Ba6In4NHOF24 (P1) by DFT (r2SCAN) -> density 5.45 g cm⁻³, decomposition energy (negative if stable) 107 meV per atom, cohesive energy of the solid 4.68 eV/atom
Ni₄O₁₅Sr₈ (P-4m2) by DFT (r2SCAN) (remark: the magnetic order is undecided) -> largest atomic magnetic moment 0.58 Bohr magnetons, μ0M 0.00 T, magnitude of the spin polarisation of the Fermi-level density of states 0.00 %, energy of the lowest non-ferromagnetic order relative to the ferromagnetic state 0.0 meV per magnetic atom
B₄BeCrNb₂V₅(103) surface (P4/mcc), no spin by DFT (r2SCAN) -> E_vac − EF 4.3 eV
LaO₁₂Ti₇ (P1) by r2SCAN+U -> E_form -3.2 eV/atom
Sc2V6Ru16ZnGe3Sb4 (R-3m) by DFT (r2SCAN) -> compression modulus 228 GPa
Ca₃Se₅Si (P2₁) by DFT (r2SCAN) -> E_form -1.6 eV/atom
Mg₂O₁₂Pd₃Ti₂ (P-1) by r2SCAN+U, at 300 K with vibrations -> r2SCAN+U volume at 300 K including vibrational effects 11.21 Å³/atom
Al₂Pd₃S₆ (Im-3m) by rev-vdW-DF2 -> density 4.09 g cm⁻³, decomposition energy (negative if stable) 104 meV per atom
Cu2PtZrO5 (Pnma) by DFT (r2SCAN) -> volume per atom 12 Å³/atom
Mn₂O₆SiSn (P2₁/c) by r2SCAN+U+rVV10 -> volume per atom 12 Å³/atom
Ba₃Bi₂Lu₂O₁₁ (R-3m) by r2SCANh -> volume per atom 19 Å³/atom
N₃Nb₂ (P-4m2) by DFT (r2SCAN) -> shear modulus μ 174 GPa, modulus of elasticity 444 GPa
SbB2O3(CO3) (P63/mmc) by r2SCAN+rVV10 -> net magnetic moment μ 0.0 μB per atom
AlFe₂MoO₆ (R3) by hybrid DFT (HSE06) -> computed smallest direct band-gap energy Eg,dir 1.51 eV, density 5.50 g cm⁻³
LaO₅W (P-1) by r2SCAN+rVV10 -> density 7.57 g cm⁻³, decomposition energy (negative if stable) 65 meV per atom, cohesive energy of the solid 6.64 eV/atom
As2Te3 (P63), (0001) surface by r2SCAN+D4 -> surface energy σ 0.2 J m⁻²
CsFeTe₂ (I-4m2) by r2SCAN+rVV10 -> net magnetic moment μ 0.0 μB per atom
MnSn₂Ti₆ (P-62m) by DFT (r2SCAN) -> net magnetic moment μ 0.0 μB per atom
SiTe₄ (P-4) by DFT (r2SCAN) -> shear modulus μ 9 GPa, modulus of elasticity 22 GPa
Cs2CaMgMn2Bi4 (P42/mcm) by DFT (r2SCAN) -> computed bandgap energy 0.0 eV
Nb6Co9Sb8 (F-43m), double counting: fixed, bands: pbesol, kelvin: 600 by PBEsol+DMFT at 600 K with a fixed double counting, paramagnetic -> paramagnetic DMFT band gap 0.0 eV, largest screened local moment along one axis from paramagnetic DMFT 1.90 Bohr magnetons, largest unscreened (instantaneous) local moment along one axis within DMFT 2.01 Bohr magnetons
dolomite CaMg(CO3)2 (R-3) by DFT (r2SCAN) -> volume per atom 11 Å³/atom [experiment: volume 10.71 Å³/atom (diffraction)]
Co₃N (P6₃22) by DFT (r2SCAN) -> net magnetic moment μ 0.0 μB per atom
CMn₄Pt₂Zn₂(001) surface (P4/mmm) by DFT (r2SCAN) -> surface energy σ 1.4 J m⁻²
Fe₂MoO₆ (Pbcn) by r2SCAN+U -> E_form -1.7 eV/atom
Co2O(PO4) (I41/amd) by r2SCAN+U -> largest atomic magnetic moment 2.59 Bohr magnetons, μ0M 0.00 T, magnitude of the spin polarisation of the Fermi-level density of states 0.00 %, energy of the lowest non-ferromagnetic order relative to the ferromagnetic state -25.1 meV per magnetic atom
MnFeIn2O6 (P-6m2) by r2SCAN+U -> E_form -1.9 eV/atom
BiF₆Mn (P4₂/m) by r2SCAN+U+rVV10 -> net magnetic moment μ 0.0 μB per atom
B₄CN₄ (Cm) by r2SCAN+rVV10 -> compression modulus 146 GPa
RuSe2 (Pnnm) by r2SCAN+rVV10 -> density 7.87 g cm⁻³, cohesive energy of the solid 4.56 eV/atom [experiment: RuSe2 (Pa-3): cohesive energy 4.59 eV per atom (heats of formation); RuSe2 (pyrite, Pa-3): density 8.25 g/cm³]
GaSb (R-3m) by r2SCAN+rVV10 -> volume per atom 28 Å³/atom
InTi4N5 (I4/m) by DFT (r2SCAN) -> net magnetic moment μ 0.0 μB per atom